Calculated properties

At the SevenNet-l3i5 (machine-learned potential) level, rock-salt VC (Fm-3m) shows a mean atomic volume of 9.0 Å³ per atom. In the lab, it shows a volume of 9.14 Å³/atom (diffraction).
According to PBEsol, WPtAl (P4/nmm) has a mean atomic volume of 15.1 Å³ per atom.
At the PBEsol level, tetragonal AuPdPtTi (I-4m2) shows a mean atomic volume of 15.2 Å³ per atom.
At the PET-MAD-S 1.6 (machine-learned potential) level, orthorhombic TiZrS2 (Pmma) (superlattice, 1/1 stacking) shows a mean atomic volume of 16.5 Å³ per atom.
According to N12, orthorhombic Cu2GeSSe2 (Cmc21) has a mean atomic volume of 20.2 Å³ per atom.
At the AM05 level, W3Pb (Pm-3n) shows a mean atomic volume of 16.8 Å³ per atom.
According to HSE06, tetragonal Ru2ZrSi2 (I4/mmm) has a mean atomic volume of 15.3 Å³ per atom.
At the HISS level, triclinic SnZnGePAs (P1) shows a mean atomic volume of 21.7 Å³ per atom.
According to PBEsol, Hg2Cd2S2TeSe (R3m) (2 + 2 superlattice) has a mean atomic volume of 28.2 Å³ per atom.
According to HSE06, tetragonal Al4In2YGd (P4/mmm) (superlattice, 1/1 stacking) has a mean atomic volume of 21.1 Å³ per atom.
According to SevenNet-l3i5 (machine-learned potential), monoclinic Co2PtCuO4 (P2/c) (superlattice, 2/2 stacking) has a mean atomic volume of 11.0 Å³ per atom.
At the PBEsol level, trigonal Bi2HgAgSr2 (P3m1) (superlattice, 1/1 stacking) shows a mean atomic volume of 29.7 Å³ per atom.
According to r2SCAN, orthorhombic PZO (Amm2) has a mean atomic volume of 14.7 Å³ per atom. Experimentally, PbZrO3 (Amm2) has a volume of 14.36 Å³/atom (diffraction).
According to HSE06, tetragonal GaYSi2 (P4/mmm) has a mean atomic volume of 18.2 Å³ per atom.
At the r2SCAN level, D03 W3Ta shows a mean atomic volume of 16.3 Å³ per atom.
According to r2SCAN+D3(BJ), trigonal BaAt2 (P-3m1) has a mean atomic volume of 55.0 Å³ per atom.